{"compound": "SnSiGe", "space_group": "Cm", "method": "PET-OMAD-S (machine-learned potential)", "mixing energy relative to SnSi2 and SnGe2 in the C2/m structure [meV/atom]": 6.581}
{"compound": "Nb2SSe3", "space_group": "P3m1", "system": "neutral boron at an interstitial site (B(i)), 24 atoms/cell", "method": "PBE+D3(BJ)", "remark": "doubtful", "D(E) averaged from about 0.4 eV below to about 0.4 eV above E_F [states/eV per atom]": 0.485}
{"compound": "TiSiO4", "space_group": "Cmmm", "system": "(010) surface, slab thickness = 9.5 Å", "method": "PBEsol+U", "computed bandgap [eV]": 1.09}
{"compound": "Nb2Cd3Sb2P2", "space_group": "Cmm2", "method": "WC", "computed bandgap [eV]": 0.00}
{"compound": "RuAl2", "space_group": "P4/mmm", "method": "PBEsol", "cell parameter a [Å]": 4.182, "unit-cell parameter c [Å]": 2.840}
{"compound": "SnSTe", "space_group": "P3m1", "method": "LDA (VWN)", "D(E) averaged from about 0.2 eV below to about 0.2 eV above E_F [states/eV per atom]": 0.339}
{"compound": "Ge5Si3", "space_group": "P3m1", "system": "neutral silicon monovacancy (V(Si)) (site 1 of 3), 32 atoms/cell", "method": "PBE", "average outward relaxation of the first-neighbor shell around the defect [Å]": -0.055, "max. displacement of host atoms [Å]": 0.359}
{"compound": "PbSiC2", "space_group": "P-4m2", "system": "neutral silicon monovacancy (V(Si)), 32 atoms/cell", "method": "PBE+D3", "remark": "doubtful: the moment doesn't fit the electron count, so bands are partly filled on this k-mesh", "computed largest gap near E_F [eV]": 0.407, "computed HOMO-LUMO energy gap ΔE_HL [eV]": 0.000}
{"compound": "InGaAl2Se6", "space_group": "P1", "method": "PBEsol", "mean In–neighbor distance (4 nearest neighbors) [Å]": 2.603}
{"compound": "Na2MoO4", "space_group": "Fd-3m", "system": "Ta substituting for Mo, 1 in 8", "method": "PBEsol", "total spin magnetic moment of the cell [μB]": 1, "largest atomic spin magnetic moment [μB]": 0.179}
{"compound": "Sn5S2Se3", "space_group": "C2/m", "system": "Sb substituting for S, 1 in 6", "method": "PBE", "substitution energy [eV]": 1.27}
{"compound": "TaNbN2", "space_group": "Imm2", "method": "WC", "remark": "doubtful", "D(E) averaged from about 0.2 eV below to about 0.2 eV above E_F [states/eV per atom]": 0.067}
{"compound": "Sr2PdO3", "space_group": "Immm", "system": "(010) surface, slab thickness = 6.0 Å", "method": "PBEsol", "computed bandgap [eV]": 0.00}
{"compound": "Ge4Se3S", "system": "substitutional arsenic on the sulfur site (As(S)) in a sheet, 1 out of 4", "method": "HSE06", "computed largest gap near E_F [eV]": 1.089, "total spin magnetic moment of the cell [μB]": 1, "largest atomic spin magnetic moment [μB]": 0.095}
{"compound": "YVSi2", "space_group": "Pmc21", "system": "(010) surface, 10.7 Å film", "method": "PBE", "computed bandgap [eV]": 0.00}
{"compound": "Cd4ZnTe5", "space_group": "R3m", "method": "HSE06", "computed bandgap [eV]": 1.46, "measured": "Cd0.8Zn0.2Te (alloy, F-43m): optical gap 1.57 eV (300 K, transmission cut-on energy, optical transmission)"}
{"compound": "Sn2Pb2P2BrCl", "space_group": "P2/m", "method": "PBEsol", "computed bandgap [eV]": 0.00}
{"compound": "Nb2WCN2", "space_group": "P3m1", "system": "substitutional selenium on the carbon site (Se(C)), 1 out of 4", "method": "PBE", "cell parameter a [Å]": 2.997, "unit-cell parameter c [Å]": 8.777, "mean dopant-site bond length (CN = 6) [Å]": 2.396, "volume change per atom [%]": 4.865}
{"compound": "W3Mo2", "space_group": "C2/m", "system": "(110) surface, slab thickness = 12.6 Å", "method": "PBEsol", "surface energy σ [J m⁻²]": 3.63}
{"compound": "RbAuI3", "space_group": "C2/m", "method": "HSE06@PBE", "computed bandgap [eV]": 1.19, "measured": "band gap 1.11 eV (distorted double perovskite, monoclinic, powder absorption spectroscopy)"}
{"compound": "NaLiAl2Se4", "space_group": "C2221", "system": "(110) surface, 13.2 Å film", "method": "PBEsol", "VBM depth below vacuum [eV]": 5.50}
{"compound": "PdSbSe", "space_group": "P213", "system": "(001) surface, 12.6 Å film", "method": "r2SCAN+rVV10", "D(E) averaged from about 0.2 eV below to about 0.2 eV above E_F [states/eV per atom]": 0.298}
{"compound": "hcp Ag", "system": "(11-20) surface, slab thickness = 5.7 Å", "method": "EAM (force field)", "surface energy σ [J m⁻²]": 1.01, "measured": "Ag (Fm-3m): mean surface energy 1.14 J/m² (crystal-vapor)"}
{"compound": "Ta3N5", "space_group": "Cmcm", "system": "(001) surface, slab thickness = 10.2 Å", "method": "HSE06@PBE", "electron affinity χ [eV]": 2.99}